Simulation summary

tetragonal ordered LaRuSn<sub>0.25</sub>Ge<sub>0.25</sub>Si<sub>0.5</sub> in I4mm
functional: SG4
computed VBM–CBM gap: 0.00 eV

HfPo in P63/mmc, (11-20) surface, 3.7 Å film
functional: DFT-HSE06
computed VBM–CBM gap: 0.00 eV

trigonal SrOs<sub>2</sub>O<sub>6</sub> in P-31m
functional: TASK
computed VBM–CBM gap: 0.00 eV

KC2N2I in C2/m
functional: DFT-r2SCAN
computed VBM–CBM gap: 4.80 eV

cubic Cs<sub>2</sub>RbGaF<sub>6</sub>(110) surface in Fm-3m, film thickness 12.9 Å
functional: rev-vdW-DF2
computed VBM–CBM gap: 4.86 eV

Co2Pt2Ni5 in C2/m, (100) surface, 10.2 Å film
functional: DFT-HSE06
computed VBM–CBM gap: 0.00 eV

monoclinic ordered ScSbSe<sub>1.5</sub>Te<sub>1.5</sub> in Cm, 2D form, layer count 1
functional: vdW-DF3-opt1
computed VBM–CBM gap: 0.76 eV

orthorhombic Fe<sub>2</sub>GeO<sub>5</sub>(001) surface in Cmcm, film thickness 14.2 Å
functional: HSE12s
computed VBM–CBM gap: 2.55 eV

tetragonal BaAg<sub>2</sub>Zn<sub>2</sub>(100) surface in I4/mmm, film thickness 4.7 Å
functional: DFT-HSE06
computed VBM–CBM gap: 0.00 eV

cubic MgScNiCu in F-43m
functional: DFT-HSE06
computed VBM–CBM gap: 0.00 eV

monoclinic Pt<sub>2</sub>Pd<sub>8</sub>Bi(100) surface in C2/m, film thickness 13.8 Å
functional: HSEsol
computed VBM–CBM gap: 0.00 eV

monoclinic Hf<sub>2</sub>VS<sub>4</sub>Se<sub>2</sub> in C2/m
functional: PBEsol+DMFT
computed VBM–CBM gap: 0.00 eV

rhombohedral Sn<sub>2</sub>HfSiO<sub>6</sub> in R3
functional: optB88-vdW
computed VBM–CBM gap: 2.15 eV

monoclinic SnGeS<sub>3</sub> in P2<sub>1</sub>/c, 2D form, N = 2 layers
functional: sX-LDA
computed VBM–CBM gap: 2.01 eV
lab value: bulk SnGeS3 (P21/c): band gap 2.23 eV

hexagonal ScS(10-10) surface in P6<sub>3</sub>/mmc, film thickness 6.1 Å
functional: HISS
computed VBM–CBM gap: 0.00 eV
lab value: bulk ScS (Fm-3m): band gap 0 eV (metallic, no gap)

hexagonal Ti<sub>4</sub>In<sub>3</sub>(10-10) surface in P6<sub>3</sub>/m, film thickness 13.8 Å
functional: DFT-HSE06
computed VBM–CBM gap: 0.00 eV

orthorhombic RbBeF<sub>3</sub>(001) surface in P2<sub>1</sub>2<sub>1</sub>2<sub>1</sub>, film thickness 18.8 Å
functional: DFT-PBEsol
computed VBM–CBM gap: 6.60 eV

Hf3Zn2In in P4/mmm, (110) surface, 8.5 Å film
functional: HSEsol
computed VBM–CBM gap: 0.00 eV

SrNiRuGe2 in F222
functional: DFT-HSE06
computed VBM–CBM gap: 0.00 eV

monoclinic MnNiV<sub>2</sub>O<sub>7</sub> in C2
functional: PBEsol+DMFT
remark: not the ground state
computed VBM–CBM gap: 2.18 eV

In3Ti2SnO6 in C2/m
functional: DFT-PBEsol
computed VBM–CBM gap: 0.00 eV

Pt<sub>2</sub>NiCu<sub>3</sub>, slab model of the (001) surface, ≈11-Å-thick layer, indices in the ordered crystal's lattice basis
functional: DFT-PBEsol
computed VBM–CBM gap: 0.00 eV

monoclinic SnSi<sub>7</sub>GeC in Cm
functional: DFT-HSE06
computed VBM–CBM gap: 0.00 eV

rutile TiO<sub>2</sub>
functional: DFT-HSE06
computed VBM–CBM gap: 3.36 eV
lab value: band gap 3.0 eV (rutile, direct)

tetragonal PbB<sub>2</sub>Se<sub>4</sub>(100) surface in I422, film thickness 7.4 Å
functional: GW (G0W0@r²SCAN)
computed VBM–CBM gap: 2.76 eV

tetragonal AgInSn<sub>2</sub> in P4/mmm
functional: DFT-HSE06
computed VBM–CBM gap: 0.00 eV

tetragonal ordered Ta<sub>1.5</sub>Nb<sub>1.5</sub>Co<sub>2</sub>Cu in I4/mmm
functional: HSE12s
computed VBM–CBM gap: 0.00 eV

tetragonal Ti<sub>4</sub>TaN<sub>4</sub>(100) surface in I4/m, film thickness 13.3 Å
functional: HISS
computed VBM–CBM gap: 0.00 eV

MgLa2N2 in I4/mmm, (110) surface, 10.6 Å film
functional: MS0
computed VBM–CBM gap: 0.00 eV

monoclinic TiMoSi<sub>4</sub>(100) surface in C2/m, film thickness 13.5 Å
functional: DFT-HSE06
computed VBM–CBM gap: 0.00 eV

orthorhombic ordered ZnGa<sub>1.5</sub>Al<sub>1.5</sub>(010) surface in Immm, film thickness 9.9 Å
functional: DFT-HSE06
computed VBM–CBM gap: 0.00 eV

monoclinic TaNbMoP<sub>3</sub>(010) surface in Cm, film thickness 6.5 Å
functional: DFT-r2SCAN
computed VBM–CBM gap: 0.00 eV